First-principles data

crystal; symmetry; method; volume per atom [Å^3/atom]; measured
nickel tin boride (Ni6Sn2B); Fm-3m, cubic; r²SCAN; 11.9; -
Pd7Ag5 intermetallic; Pmm2, orthorhombic; r²SCAN; 15.8; -
AgRh2S4; Fd-3m; r²SCAN; 18.3; -
Hf4FePd; P4/mcc; r²SCAN; 18.9; -
Cu3AsTe4; Pmn21, orthorhombic; r2SCAN+rVV10; 26.0; -
WPdB; Cmcm; r²SCAN; 11.8; -
Mn2CeLaSb2O2; P4mm, tetragonal; r²SCAN; 21.4; -
CrPt12Ga3; P4/mmm; r²SCAN; 14.9; -
Sc3Zr3Al2 intermetallic; Pmmm, orthorhombic; r²SCAN; 21.2; -
Nb5VRh2 intermetallic; P-4m2, tetragonal; r²SCAN; 16.5; -
CdNdPO; R-3m, rhombohedral; r²SCAN; 19.7; -
Cs4HTeBr; I4mm, tetragonal; r2SCAN+rVV10; 43.9; -
Pd2ZnIn2 intermetallic; Immm, orthorhombic; r²SCAN; 18.1; -
C15H15NO5; P-1, triclinic; r2SCAN+rVV10; 8.6; -
Ba3Zn2In2; C2/m; r²SCAN; 35.3; -
Sc5CSe4; I4/mmm, tetragonal; r²SCAN; 19.1; -
rubidium bismuth uranium selenide (Rb3Bi2USe6); C2/m, monoclinic; r2SCAN+rVV10; 31.9; -
thallium strontium manganese bromide (TlSrMnBr5); C2/c, monoclinic; r2SCAN+U+rVV10; 35.9; -
Ti6PdC4; Cmcm; r²SCAN; 12.0; -
cesium molybdenum fluoride (CsMoF4); P21/c, monoclinic; r2SCAN+U; 18.2; -
NaLiHfBr6; P-31c; r2SCAN+rVV10; 28.1; -
titanium nickel arsenide (Ti6NiAs2); P-62m, hexagonal; r²SCAN; 15.5; -
Zn2MnRa2As2O2; I4/mmm, tetragonal; r²SCAN; 20.4; -
LaCu2Ga5 intermetallic; Immm, orthorhombic; r²SCAN; 17.5; -
ZnAu2GeTe4; I-42m; r2SCAN+rVV10; 29.6; -
C8H8AgF3N4O3S; P-1, triclinic; r2SCAN+rVV10; 10.2; -
monoclinic brownmillerite Co2Ca2O5; P2/c, monoclinic; r2SCAN+U; 12.1; volume = 11.94 Å³/atom (240 K, diffraction)
Hf3B3C; Cmcm; r²SCAN; 11.6; -
Co2Ni2Cu; P-3m1; r²SCAN; 10.8; -
Rb2ZrW3O12; C2; r²SCAN; 16.0; -
V2Ni4Pt3 intermetallic; C2/m, monoclinic; r²SCAN; 12.6; -
Sr2MnPt3Sn4 intermetallic; P-4m2, tetragonal; r²SCAN; 23.4; -